1. tetragonal Al2CoLaMg (space group P4/mmm, tetragonal), Co-site Cu, 1/8 substitution: r²SCAN lattice constant a 4.590 angstrom, c lattice constant 4.768 angstrom, mean dopant-site bond length (CN = 6) 2.382 angstrom, relative variation of the volume per atom 0.918 %
2. Sc2Pt2In (space group P4/mbm): r²SCAN lattice constant a 7.548 angstrom, c lattice constant 3.342 angstrom
3. InAuMgCa, (110)-oriented slab, thickness ≈ 12 Å, indices referred to the ordered cell: GGA-PBEsol lattice constant a 5.697 angstrom, unit cell dimension b 7.924 angstrom, average nearest-neighbor distance ⟨dNN⟩ 2.788 angstrom, separation of the outermost nuclei along the surface normal 11.07 angstrom
4. trigonal RhMgRbCl6 (space group P312, trigonal): HSE lattice constant a 6.313 angstrom, c lattice constant 7.451 angstrom, density 2.746 g cm⁻³, average nearest-neighbor distance ⟨dNN⟩ 2.470 angstrom, closest atom–atom distance 2.345 angstrom
5. cubic Si3As4 (space group P-43m, cubic), As-site P, 1/16 substitution: r²SCAN lattice constant a 5.311 angstrom, mean dopant-site bond length (CN = 3) 2.288 angstrom, relative variation of the volume per atom -0.864 %
6. Sc3Fe4Ge2Si2 (space group Immm), Er substituting for Sc (13-fold site), 16.7% Er: GGA-PBEsol (remark: not the ground state) lattice constant a 3.842 angstrom, unit cell dimension b 6.567 angstrom, c lattice constant 12.76 angstrom, mean dopant-site bond length (CN = 13) 2.896 angstrom, relative variation of the volume per atom 1.390 %
7. orthorhombic B6N5P (space group Pmm2, orthorhombic): r²SCAN lattice constant a 2.666 angstrom, unit cell dimension b 8.088 angstrom, c lattice constant 3.767 angstrom
8. tetragonal Ga2In5Sb7 (space group I-4m2, tetragonal), Sb-site S (site 3 of 4), 1/14 substitution: r²SCAN lattice constant a 4.537 angstrom, c lattice constant 44.91 angstrom, mean dopant-site bond length (CN = 4) 2.686 angstrom, relative variation of the volume per atom -1.022 %
9. orthorhombic zinc metasilicate (ZnSiO3) (space group Ibam, orthorhombic): r²SCAN lattice constant a 9.361 angstrom, unit cell dimension b 10.87 angstrom, c lattice constant 5.475 angstrom
10. tetragonal Ti5Se4 (space group I4/m, tetragonal), Se-site Br, 1/12 substitution: r²SCAN lattice constant a 9.693 angstrom, c lattice constant 3.485 angstrom, mean dopant-site bond length (CN = 6) 2.677 angstrom, relative variation of the volume per atom -0.061 %
11. hexagonal Sc4GeC2Bi (space group P-6m2, hexagonal), C-site P, 1/8 substitution: r²SCAN lattice constant a 3.439 angstrom, c lattice constant 14.26 angstrom, mean dopant-site bond length (CN = 6) 2.487 angstrom, relative variation of the volume per atom 2.500 %
12. Cd2HgS3 (space group P63mc): r²SCAN lattice constant a 4.176 angstrom, c lattice constant 20.36 angstrom
13. orthorhombic Ni6PdCo5 (space group Cmmm, orthorhombic): r²SCAN lattice constant a 3.494 angstrom, unit cell dimension b 10.46 angstrom, c lattice constant 7.238 angstrom
14. cubic NiTi3 (space group Pm-3n, cubic), Ni-site Co, 1/8 substitution: r²SCAN lattice constant a 4.914 angstrom, mean dopant-site bond length (CN = 12) 2.732 angstrom, relative variation of the volume per atom -0.179 %
15. WAlO4 (space group C2/m), Sn substituting for Al, 1 in 8: r²SCAN lattice constant a 9.220 angstrom, unit cell dimension b 5.726 angstrom, c lattice constant 4.608 angstrom, mean dopant-site bond length (CN = 6) 2.042 angstrom, relative variation of the volume per atom 2.329 %
16. orthorhombic GaSBr (space group Pmn2_1, orthorhombic), Ga-site Pb, 1/8 substitution: HSE06+D3 lattice constant a 3.751 angstrom, unit cell dimension b 8.346 angstrom, c lattice constant 5.354 angstrom, mean dopant-site bond length (CN = 4) 2.705 angstrom, relative variation of the volume per atom 4.797 %
17. rhombohedral AlGa6N7 (space group R3m, rhombohedral), Ga-site Ge (site 5 of 6), 16.7% Ge-doped: r²SCAN lattice constant a 3.202 angstrom, c lattice constant 54.10 angstrom, mean dopant-site bond length (CN = 4) 1.938 angstrom, relative variation of the volume per atom 1.791 %
18. cubic MoBaO3, Ba-site Na, 25% Na-doped: r²SCAN lattice constant a 3.999 angstrom, mean dopant-site bond length (CN = 12) 2.827 angstrom, relative variation of the volume per atom -2.900 %
19. tetragonal ordered Mg3In0.75Ga0.25 (space group P4/mmm, tetragonal): r²SCAN lattice constant a 4.405 angstrom, c lattice constant 17.89 angstrom
20. Y2BiO2 (space group I4/mmm), Hf substituting for Y, 10% Hf: r²SCAN lattice constant a 3.857 angstrom, c lattice constant 13.18 angstrom, mean dopant-site bond length (CN = 4) 2.063 angstrom, relative variation of the volume per atom -2.932 %
21. rhombohedral Co4Ti3Mg (space group R-3m, rhombohedral): GGA-PBEsol lattice constant a 4.160 angstrom, c lattice constant 20.37 angstrom
22. 4H-germanium: GGA-PBEsol lattice constant a 4.016 angstrom, c lattice constant 13.16 angstrom, density 5.248 g cm⁻³, average nearest-neighbor distance ⟨dNN⟩ 2.457 angstrom, shortest distance between non-H atoms 2.454 angstrom; vs experiment: a = 3.99, c = 13.107 Å (4-layer polytype, powder X-ray diffraction refinement); Ge (α, Fd-3m): density 5.32 g/cm³
23. K2AgCuTe2 (space group P-6m2), Sr substituting for K, 1 in 8: r²SCAN lattice constant a 4.670 angstrom, c lattice constant 9.555 angstrom, mean dopant-site bond length (CN = 12) 3.532 angstrom, relative variation of the volume per atom -1.179 %
24. orthorhombic magnesium cyanamide (MgCN2) (space group Pnma, orthorhombic): HSE lattice constant a 10.84 angstrom, unit cell dimension b 3.270 angstrom, c lattice constant 4.793 angstrom, density 2.516 g cm⁻³, average nearest-neighbor distance ⟨dNN⟩ 1.460 angstrom, closest atom–atom distance 1.217 angstrom
25. trigonal Hf2Se3 (space group P-31c, trigonal): r²SCAN lattice constant a 6.475 angstrom, c lattice constant 12.56 angstrom
26. Y2Pt2Bi (space group P4/mbm), Lu substituting for Y, 1 in 12: r²SCAN lattice constant a 7.948 angstrom, c lattice constant 3.588 angstrom, mean dopant-site bond length (CN = 6) 2.904 angstrom, relative variation of the volume per atom -0.408 %
27. monoclinic CaK3HP2O8 (space group C2/m, monoclinic): r²SCAN lattice constant a 9.880 angstrom, unit cell dimension b 5.725 angstrom, c lattice constant 7.398 angstrom
28. tetragonal ZnAgBa4 (space group P4/mmm, tetragonal): r²SCAN lattice constant a 4.147 angstrom, c lattice constant 15.24 angstrom
29. TiFe2Co5 (space group I4/mmm): GGA-PBEsol lattice constant a 3.852 angstrom, c lattice constant 12.02 angstrom
30. LaIrAl6 (space group P4/mmm), Zn substituting for Al (9-fold site), 1 in 24: r²SCAN lattice constant a 4.291 angstrom, c lattice constant 8.412 angstrom, mean dopant-site bond length (CN = 9) 2.808 angstrom, relative variation of the volume per atom -0.125 %
31. Ca3Pt6B2Si (space group C2/m): r²SCAN lattice constant a 9.601 angstrom, unit cell dimension b 5.543 angstrom, c lattice constant 7.913 angstrom
32. In3SeF7, sheet: r²SCAN lattice constant a 6.849 angstrom, separation of the outermost nuclei along the surface normal 2.873 angstrom